Task: estimate the CHGNet 0.3.0 (machine-learned potential) result for NiCoSi$_{4}$ in P4/mmm, #123 (at 1.5 GPa).
Answer: volume per atom 12.9 Å³/atom

Task: estimate the SevenNet-0 (machine-learned potential) result for TiSnSrBaO$_{6}$ in F$\bar{4}$3m, #216 (at 5 GPa).
Answer: volume per atom 13.1 Å³/atom

Task: estimate the Stillinger-Weber (force field) result for 4H-ZnS in P63mc (+0.8% biaxial strain in the (10-10) plane).
Answer: volume per atom 19.9 Å³/atom
In the lab, unstrained ZnS (4-layer polytype, P63mc) shows a volume of 19.81 Å³/atom (diffraction).

Q: What does DFT (r2SCAN) give for Li3La in Fm-3m?
A: The volume per atom is 26.5 Å³/atom.

Q: What does MACE-MPA-0 (machine-learned potential) give for ordered PbS$_{0.375}$Se$_{0.625}$ in Pm, #6?
A: The volume per atom is 29.2 Å³/atom.

Q: What does PET-OMat-S (machine-learned potential) give for VOTe in Cmmm?
A: The volume per atom is 18.2 Å³/atom.

Task: estimate the DFT (r2SCAN) result for C$_{5}$Si$_{11}$ in Pm, #6.
Answer: volume per atom 14.3 Å³/atom

Task: estimate the DFT (PBEsol) result for NbVS$_{4}$ in Cmmm, #65.
Answer: volume per atom 18.2 Å³/atom

Task: estimate the DFT (PBEsol) result for MoVSn2S8 in C2/m.
Answer: volume per atom 21.4 Å³/atom

Task: estimate the DFT (PBE) result for NiW2 in Fm-3m.
Answer: volume per atom 15.9 Å³/atom

Q: What does PET-OMat-S (machine-learned potential) give for CsCl-type RbI?
A: The volume per atom is 45.4 Å³/atom.
As measured, RbI (Fm-3m) has a volume of 49.21 Å³/atom (diffraction).

Task: estimate the DFT (r2SCAN) result for HfV2Nb2N5 in R3m.
Answer: volume per atom 10.1 Å³/atom

Task: estimate the DFT (PBEsol) result for ZnCd$_{4}$Mg$_{2}$Se$_{7}$ in R3m, #160 (+1% uniaxial strain along [0001]).
Answer: volume per atom 26.9 Å³/atom

Q: What does PET-MAD-S 1.6 (machine-learned potential) give for In$_{2}$Cu in Cmmm, #65?
A: The volume per atom is 20.7 Å³/atom.

Task: estimate the DFT (PBE) result for CdCaF$_{4}$ in P4/mmm, #123 (-0.8% biaxial strain in the (100) plane).
Answer: volume per atom 13.7 Å³/atom

Task: estimate the PBE+D3(BJ) result for In2PAs in R3m.
Answer: volume per atom 27.1 Å³/atom

Q: What does DFT (PBEsol) give for GaInNAs in P3m1, #156 (+3.6% uniaxial strain along [1-100])?
A: The volume per atom is 18.8 Å³/atom.

Q: What does DFT (PBE) give for ordered Sn$_{0.5}$Si$_{0.5}$O$_{2}$ in Cmmm, #65?
A: The volume per atom is 10.2 Å³/atom.

Task: estimate the DFT (PBEsol) result for ordered Mg$_{0.5}$Zn$_{0.5}$O in Cm, #8 (-1% biaxial strain in the (100) plane).
Answer: volume per atom 11.7 Å³/atom

Task: estimate the DFT (PBEsol) result for Si$_{2}$CGe in Cm, #8 (+2% biaxial strain in the (001) plane).
Answer: volume per atom 15.5 Å³/atom

Q: What does DFT (PBEsol) give for HfNbO8Ti2 in C222?
A: The volume per atom is 12.4 Å³/atom.

Q: What does r²SCAN+rVV10 give for rock-salt KCl in Fm-3m?
A: The volume per atom is 30.2 Å³/atom.
Measurements on it find a volume of 30.94 Å³/atom (diffraction).

Task: estimate the GFN1-xTB (tight binding) result for GaAl2PAs2 in P3m1 (-0.5% uniaxial strain along [0001]).
Answer: volume per atom 22.1 Å³/atom

Task: estimate the GFN1-xTB (tight binding) result for Ge7C in P-43m (-1.5% biaxial strain in the (001) plane).
Answer: volume per atom 20.9 Å³/atom

Q: What does PET-OMat-S (machine-learned potential) give for Co$_{3}$RuGeSi$_{3}$ in R3, #146 (-1.5% biaxial strain in the (0001) plane)?
A: The volume per atom is 11.7 Å³/atom.

Q: What does GFN1-xTB (tight binding) give for ordered In$_{0.5}$Ga$_{0.5}$N in P3m1, #156 (at 6 GPa)?
A: The volume per atom is 14.1 Å³/atom.

Task: estimate the DFT (PBEsol) result for GaAlP2 in P-4m2.
Answer: volume per atom 20.3 Å³/atom

Q: What does SCAN give for tetragonal CsO2 in I4/mmm (-1% biaxial strain in the (001) plane)?
A: The volume per atom is 22.4 Å³/atom.
Measurements on unstrained CsO2 (I4/mmm) find a volume of 24.55 Å³/atom (diffraction).

Q: What does PET-MAD-S 1.6 (machine-learned potential) give for Hf$_{2}$CN in P4/mmm, #123 (+1% biaxial strain in the (100) plane)?
A: The volume per atom is 12.2 Å³/atom.

Task: estimate the DFT (LDA) result for CeBC in I4mm, #107.
Answer: volume per atom 15.0 Å³/atom

Task: estimate the SevenNet-l3i5+D3(BJ) (machine-learned potential) result for α-quartz GeO2 in P3121.
Answer: volume per atom 13.8 Å³/atom
Measurements on it find a volume of 13.54 Å³/atom (298 K, diffraction).

Task: estimate the DFT (PBE) result for MnVP in P4/nmm, #129.
Answer: volume per atom 12.2 Å³/atom